zinc-blende SeZn ((001) biaxial strain, ε = -1%) was studied in RPBE+D3, where its computed band gap equals 1.4 eV. Experimentally, unstrained SeZn (F-43m) has a band gap of 2.69 eV (bulk, UV-Vis absorption). Within GGA-PBE, CaMgSi in Pnma (+2.4% strain applied along the [001] axis) (remark: without LO-TO splitting) is found to have a highest optical phonon frequency at Γ of 282 cm-1. Within WC, CrO$_6$W in P4/mmm ((001) biaxial strain, ε = -3%) is found to have a net spin moment of 0.0 Bohr magnetons per atom. Within PBE+U, Au$_2$F$_8$Mn in P2$_1$/c is found to have an average volume per atom of 16 Å^3/atom. Within r²SCAN, AlS$_3$Y in R$\bar{3}$c (at a pressure of 2.5 GPa) is found to have a H − H(Pm$\bar{3}$m) of -354.3 meV/atom. LiO$_4$V$_2$ in P2$_1$/m (-1.5% strain applied along the [001] axis) was studied in PBE+rVV10L, where its net spin moment equals 0.4 Bohr magnetons per atom. Within vdW-DF2, HfMoS$_4$ in P$\bar{6}$m2 is found to have an average volume per atom of 22 Å^3/atom. Within DFT-LDA, 1T-PtSe2 in P-3m1 (-1% biaxial strain in the (0001) plane) is found to have an average volume per atom of 19 Å^3/atom. Experiment gives unstrained PtSe2 (P-3m1) a volume of 20.18 Å³/atom (diffraction).